| Crystal | Symmetry | Method | Calculated band gap [eV] | observed |
|---|---|---|---|---|
| ZnBe₂S₃ | Pmn2₁, No. 31 | HSE06 hybrid DFT | 3.7 | - |
| RbBOF2 | Cmc21 | HSE06 hybrid DFT | 7.4 | - |
| KSbBr4 | Pnna | DD-r2SCANH with spin-orbit coupling | 4.3 | - |
| ZnInSbTe | Pmn21 | HSE06 hybrid DFT | 1.1 | - |
| PbF₄ | I4/mmm, No. 139 | HSE06 hybrid DFT | 3.9 | - |
| CoAsS | Pca21 | HSE06 hybrid DFT | 1.8 | band gap 0.5 eV (cobaltite) |
| vacancy-ordered double perovskite Cs₂SnI₆ | - | HSE06 hybrid DFT | 0.8 | - |
| beta-LiAlH₄ | - | HSE06 hybrid DFT | 5.1 | - |
| CdPO₃ | P3̄1m, No. 162 | HSE06 hybrid DFT | 2.5 | - |
| RbGaBr₃ | P2₁/c, No. 14 | HSE06 hybrid DFT | 4.3 | - |
| Lu₂O₂S | P3̄m1, No. 164 | HSE06 hybrid DFT | 4.2 | optical gap 4.48 eV (at an unstated temperature, by diffuse reflectance, on a powder) |
| SrTaN₂ | P2₁/m, No. 11 | r2SCAN meta-GGA | 0.0 | - |
| LiGaSe₂ | I4/mcm, No. 140 | HSE06+D3 | 2.4 | LiGaSe2 (Pna21): band gap 3.66 eV (at 80 K, from the optical absorption edge, on a single crystal) |
| CsNaHfF₆ | F4̄3m, No. 216 | HSE06 hybrid DFT | 9.6 | - |
| Ra₂MgF₆ | Fm3̄m, No. 225 | HSE06 hybrid DFT | 9.0 | - |
| Ni₃Si₇P₁₀ | Cm, No. 8 | r2SCAN meta-GGA | 0.0 | - |
| K₃TlF₄ | Fmm2, No. 42 | DD-r2SCANH with spin-orbit coupling | 6.9 | - |
| TiO(SO₄) | Cmcm, No. 63 | r2SCAN+D4 | 2.6 | - |
| Cs₃SbTe₄ | I4̄3m, No. 217 | r2SCAN+rVV10 | 1.0 | - |
| Ge₂SiO₆ | P312, No. 149 | HSE06 hybrid DFT | 4.1 | - |
| PaFeC₂ | Amm2, No. 38 | r2SCAN meta-GGA | 0.0 | - |
| Cr2S3 | R-3c | HSE06 hybrid DFT | 1.5 | Cr2S3 (phase not stated): band gap 0.9 eV (n-type) |
| Ca₃GeN₃ | R3̄, No. 148 | HSE06 hybrid DFT | 1.3 | - |
| SrBe₂As₂ | P3̄m1, No. 164 | HSE06 hybrid DFT | 1.1 | - |
| PtAlSe | P2₁/c, No. 14 | r2SCAN meta-GGA | 0.6 | - |
| ordered Na₀.₅Li₀.₅I | Pmc2₁, No. 26 | r2SCAN+rVV10 | 4.5 | - |
| RbLiO | P6₃/mmc, No. 194 | HSE06 hybrid DFT | 3.8 | - |
| KAg₂TaS₄ | I4̄2m, No. 121 | r2SCAN meta-GGA | 1.2 | - |
| Sr(PF₆)Cl | P4/nmm, No. 129 | DD-r2SCANH with spin-orbit coupling | 10.3 | - |
| K2ZnOS | Ima2 | r2SCAN meta-GGA | 2.9 | - |
| Sr₅Sn₃ | I4/mcm, No. 140 | r2SCAN meta-GGA | 0.0 | - |
| RbHSe | P2₁/m, No. 11 | DD-r2SCANH with spin-orbit coupling | 5.1 | - |